Simulation summary

With HSEsol, we obtain for neutral interstitial Ta in LaO8Ta2Y (P2) (24-atom cell) a calculated maximum bandgap in the neighbourhood of the Fermi energy of 2.963 eV, a calculated energy of the lowest unoccupied state relative to the highest occupied state of 0.941 eV, a total magnetic moment per cell of 1 Bohr magnetons and a maximum site-projected spin moment of 0.359 Bohr magnetons.
Calculations on an alpha-Bi2O3(010) slab (8.1 Å film) with HSE06@PBE yield an E_vac − E_CBM of 2.43 eV.
With LDA, we obtain for a sheet of GaS (R3m) (3 layers) an ionization potential (IP) of 5.94 eV. In the lab, GaS (P63/mmc) shows an ionisation energy of 6.5 eV.
With PBE+D3(BJ), we obtain for an AlAs3GaIn(11-20) slab (P3m1) (4.1 Å film) an E_vac − E_CBM of 3.59 eV.
With r²SCAN+rVV10, we obtain for a sheet of Bi2AsSb3Se4Te5 (remark: doubtful) an E_vac − E_CBM of 4.33 eV.
With PBE, we obtain for a PtSiV(110) slab (F-43m) (4.1 Å film) a net magnetic moment μ of 0.35 μB per atom.
With PBE, we obtain for a neutral W vacancy (site 1 of 4) in W4S7Se (P3m1) (48-atom cell) a calculated energy of the lowest unoccupied state relative to the highest occupied state of 0.000 eV.
Calculations on an isolated sheet of Mo2S3SeTe4W2 with HSE06@PBE yield a calculated VBM–CBM gap of 1.68 eV.
Calculations on C2TiV (R-3m) with PBE yield a cell length a of 3.000 Å, a unit cell dimension c of 14.74 Å, a calculated density of 5.325 g/cm^3, a mean nearest-neighbour distance of 2.112 Å and a minimum interatomic distance of 2.099 Å.
Calculations on B substituting for C in C2N3Ti5 (R-3m) (16.7% B) with PBEsol yield a cell length a of 3.006 Å, a unit cell dimension c of 36.86 Å, an avg. dopant–NN distance (6 neighbors) of 2.158 Å and a relative change in volume per atom of 0.743 %.
With r2SCAN, we obtain for a (110) surface slab of SeSn (about 11 Å thick, with S for the outermost Se) (remark: doubtful: the k-mesh, or the interpolation on it, may be too coarse) a work function of 3.99 eV.
With r²SCAN+rVV10, we obtain for an isolated sheet of GaInSe2 (R3m) (3 layers) (remark: doubtful) an E_vac − E_CBM of 4.25 eV.
With MS2, we obtain for a (10-10) surface slab of NiSn2Zn (about 7 Å thick, with In for the outermost Sn) (remark: doubtful) a density of states N(E) averaged over approximately E_F ± 0.2 eV of 0.526 states/eV per atom.
With PW91, we obtain for a hexagonal Si2W(0001) slab (13.3 Å film) a work function of 4.33 eV. Experimentally, Si2W (I4/mmm) has a work function of 4.62 eV.
Calculations on a tetragonal ClOY(100) slab (9.8 Å film) with revPBE yield an ionization potential (IP) of 5.83 eV.
With PBE+D3, we obtain for the (0001) surface of α-quartz SiO2 (P3221) (7.4 Å film) an E_vac − E_CBM of 4.98 eV. As measured, SiO2 (amorphous) has an electron affinity of 0.9 eV (300 K, approximate).
With PBE+D3, we obtain for Se2Si (I-42d) (remark: doubtful: it includes the strain energy of another functional's geometry) an E_f of -0.42 eV atom⁻¹. When Se2Si (Ibam) is measured, the formation enthalpy is -0.61 eV/atom (298 K, thermochemical tables).
Calculations on a sheet of 3R-TaSe2 (R3m) (4 layers) with PBE+D3(BJ) yield a mean nearest-neighbour distance of 2.597 Å, a distance between the outermost atomic planes of 22.23 Å and a mean layer spacing of 6.287 Å.
With mBJ, we obtain for Al substituting for Sn in O3SnZn (R32) (1 in 8) a total magnetic moment per cell of 1 Bohr magnetons and a maximum site-projected spin moment of 0.155 Bohr magnetons.
With BLYP, we obtain for GeSSnTe (Cm) a calculated minimum vertical band gap of 0.559 eV.
Calculations on the (11-20) surface of YAl2Si2 (P-3m1) (10.4 Å film) with PBEsol yield a γ_surf of 1.20 J m⁻².
With r2SCAN, we obtain for a sheet of WTeS (C2/m) (2 layers) a direction-averaged hole mass m_h (harmonic mean) of 1.077 m₀.
Calculations on a neutral O interstitial in TaNbCN (P3m1) (36-atom cell, from the pure elements) with PBEsol yield a formation energy of 0.18 eV.
With rev-vdW-DF2, we obtain for neutral H at an interstitial site in face-centered cubic Ti (36-atom cell) a density of states N(E) averaged over approximately E_F ± 0.4 eV of 1.593 states/eV per atom.